Task: estimate the r²SCANh result for Bi3HfTiTa11O36 (space group P1).
Answer: energy of formation -2.88 eV per atom

Q: What does HSE06 give for Li11InMo6O24 (space group P1)?
A: The energy of formation is -2.12 eV per atom.

Task: estimate the r²SCAN+rVV10 result for CaHf2N3 (space group Immm).
Answer: energy of formation -1.92 eV per atom

Q: What does r²SCAN+rVV10 give for YRu2Sb (space group Fm-3m)?
A: The energy of formation is -0.46 eV per atom.

Q: What does r2SCAN give for CaZrN2 (space group R-3m)?
A: The energy of formation is -1.77 eV per atom.

Task: estimate the r2SCAN result for silicon monoselenide (space group Pnma) (no spin).
Answer: energy of formation 0.04 eV per atom

Q: What does r2SCAN give for Nb4C2N (space group I4/mmm)?
A: The energy of formation is -0.76 eV per atom.

Task: estimate the r2SCAN result for Sn7O8 (space group F-43m).
Answer: energy of formation -1.39 eV per atom

Task: estimate the r2SCAN result for NdZnAsO (space group R-3m).
Answer: energy of formation -2.00 eV per atom

Task: estimate the r²SCAN+U result for CuMn2AlO6 (space group P1).
Answer: energy of formation -2.04 eV per atom

Q: What does r2SCAN give for NaTa11B4Bi2 (space group Pmm2)?
A: The energy of formation is -0.39 eV per atom.

Task: estimate the r2SCAN result for LuNbO4 (space group C2/m).
Answer: energy of formation -3.33 eV per atom

Q: What does r²SCAN+rVV10 give for Cs2ZnO2 (space group I4/mmm)?
A: The energy of formation is -1.45 eV per atom.

Task: estimate the r²SCAN+rVV10 result for Y4PoTe5 (space group Fdd2).
Answer: energy of formation -1.63 eV per atom

Task: estimate the HSE06 result for plumbous oxide (space group Pbcm).
Answer: energy of formation -1.03 eV per atom
Measurements on it find a formation enthalpy of -217.3 kJ/mol (at 298 K).

Task: estimate the r2SCAN result for La12AlGe8Si3 (space group Amm2).
Answer: energy of formation -0.87 eV per atom

Q: What does HSE06 give for La2ZnO4 (space group I4/mmm)?
A: The energy of formation is -2.87 eV per atom.

Q: What does HSE06 give for CuZn2ScS4 (space group I-42m)?
A: The energy of formation is -1.14 eV per atom.

Q: What does optB86b-vdW give for GaOF (space group Pnma)?
A: The energy of formation is -2.28 eV per atom.

Q: What does r2SCAN give for petedunnite (CaZnSi2O6)?
A: The energy of formation is -2.87 eV per atom.

Task: estimate the r²SCAN+rVV10 result for L12 Cu3Ag (space group Pm-3m).
Answer: energy of formation 0.10 eV per atom

Task: estimate the r²SCAN+rVV10 result for Tl3NbS4 (space group Pnma).
Answer: energy of formation -0.76 eV per atom

Q: What does vdW-DF3-opt2 give for indium(II) selenide (space group P-3m1)?
A: The energy of formation is -0.48 eV per atom.
In experiments on InSe (phase not stated), the formation enthalpy is -120 kJ/mol.

Task: estimate the HSE06 result for Ra2Ba2O(O2)3 (space group Pmma).
Answer: energy of formation -1.93 eV per atom

Q: What does r²SCAN+rVV10 give for Rb2AsI5 (space group I4mm)?
A: The energy of formation is -0.94 eV per atom.

Task: estimate the r2SCAN result for La8Ti7TcSb8O48 (space group P312).
Answer: energy of formation -2.77 eV per atom

Q: What does r2SCAN give for Ni3Ga3Al (space group R3m)?
A: The energy of formation is -0.45 eV per atom.

Q: What does r2SCAN give for MgIrGe (space group Pnma)?
A: The energy of formation is -0.53 eV per atom.

Task: estimate the r2SCAN result for Hg2Zr8N7 (space group P-3m1).
Answer: energy of formation -1.63 eV per atom

Q: What does HSE06 give for Cs16PbTh7Se24 (space group Cm)?
A: The energy of formation is -1.60 eV per atom.

Task: estimate the r2SCAN result for Zn4Mo4O15(O2) (space group Cm).
Answer: energy of formation -1.83 eV per atom

Task: estimate the r²SCAN+D4 result for K2HgO2 (space group I4/mmm).
Answer: energy of formation -1.21 eV per atom